DFT results

We ran PBEsol on NiAs-type SnCu (at a pressure of 2 GPa) and found that its N(E) within ~0.2 eV of E_F is 0.305 states/eV per atom, its average Fermi velocity is 11.41 10⁵ m/s, its ħω_p (directional average) is 8.300 eV, its free-carrier plasma energy in the ab plane is 8.627 eV, its c-axis Drude plasma frequency is 7.603 eV and its bulk resistivity × MFP, directional mean is 8.866 10⁻¹⁶ Ω m².

We ran r2SCAN on CaF2 (space group #225) and found that its computed E_g^dir is 8.208 eV. Experimentally, it has a smallest direct gap of 12.1 eV (far-UV reflectance).

When Sr2HgN2 (space group #139) is calculated with r2SCAN, the density ρ is 6.580 g/cm³, the mean distance to the closest neighbouring atom is 2.248 Å, the lattice parameter a is 3.867 Å, the unit cell dimension c is 13.63 Å and the mean bond length between the Hg site and its 2 nearest neighbours is 2.073 Å.

When moissanite-6H (SiC) (+3% strain along [0001], no Poisson relaxation) is calculated with PBE0@PBE, the computed E_g^dir is 4.746 eV. Experiment gives unstrained SiC (cubic, F-43m) a smallest direct gap of 6.0 eV (300 K).

When antifluorite Na2Se ((001) plane strained biaxially by +3%) is calculated with PBE+D3(BJ), the volume per atom is 26.7 A^3/atom. In experiments on unstrained Na2Se (Fm-3m), the volume is 26.31 Å³/atom (diffraction).

We ran PBEsol on Ta2RuAl5 (space group #123) and found that its formation energy is -0.21 eV/atom.

We ran LDA on RbN3 (space group #123) and found that its computed E_g^dir is 3.599 eV.

We ran PBEsol on SrSe (space group #225) (at the lattice parameters of SrS) and found that its computed E_gap is 1.73 eV. When unstrained SrSe (NaCl type, Fm-3m) is measured, the band gap is 3.81 eV (single crystal, 2 K, indirect, X conduction band to Gamma valence band).

When B2 MgAu (space group Pm-3m) is calculated with PBEsol, the C44 is 58.22 GPa, the ħω_p (directional average) is 8.830 eV, the bulk resistivity × MFP, directional mean is 8.719 10⁻¹⁶ Ω m², the polycrystalline Poisson's ratio ν (Hill average) is 0.345, the longitudinal wave speed c_L in a polycrystal is 3.569 km/s and the polycrystalline transverse sound velocity is 1.735 km/s.

When SnCu2Sb (space group #187) is calculated with PET-OMat-S (machine-learned potential), the compression modulus is 74 GPa.

When β-PbO2 (space group P42/mnm) is calculated with PBEsol, the volume per atom is 14.2 A^3/atom. When PbO2 (P42/mnm) is measured, the volume is 13.87 Å³/atom (diffraction).

When Sr2NH (space group #166) is calculated with vdW-DF2, the computed E_gap is 1.79 eV.

We ran revPBE on BAlN2 (space group #166) and found that its computed E_g^dir is 3.476 eV.

We ran HSE06 on RbLaS2 (space group #166) and found that its computed E_g^dir is 3.759 eV.

When CdZn2S3 (space group #156) is calculated with LDA, the computed E_g^dir is 1.375 eV.

When ZnSe (space group #194) is calculated with PBEsol (remark: doubtful), the N(E) within ~0.2 eV of E_F is 0.101 states/eV per atom.

We ran r2SCAN on TiVCN (space group P3m1) and found that its volume per atom is 9.2 A^3/atom.

We ran LDA on ordered Sc0.5Al0.5N (space group #123) (under uniaxial strain of -1.5% in the [110] direction) and found that its hole eff. mass (directional harmonic avg.) is 0.253 m_e.

When orthorhombic SiS2 (space group #72) (under uniaxial strain of +3.6% in the [100] direction) is calculated with GW (G0W0 from LDA), the computed E_gap is 4.34 eV.

We ran GW (G0W0 from PBE) on Al2AsSb (space group P-4m2) (-0.75% biaxial strain in the (001) plane) and found that its computed E_gap is 1.34 eV.

We ran PBEsol on D022 NbGa3 ((001) plane strained biaxially by -1.5%) and found that its computed E_gap is 0.00 eV.

When W is calculated with PBE, the volume per atom is 16.0 A^3/atom. Experimentally, it has a volume of 15.85 Å³/atom (298 K, diffraction).

We ran r2SCAN on ilmenite MgTiO3 (remark: doubtful) and found that its hole eff. mass (directional harmonic avg.) is 2.478 m_e.

When BeSO4 (space group #82) is calculated with PBEsol, the C33 is 92.32 GPa, the C44 is 33.98 GPa, the polycrystalline Poisson's ratio ν (Hill average) is 0.111, the longitudinal wave speed c_L in a polycrystal is 5.572 km/s, the polycrystalline transverse sound velocity is 3.687 km/s and the Debye temperature from elastic wave velocities is 526.7 K.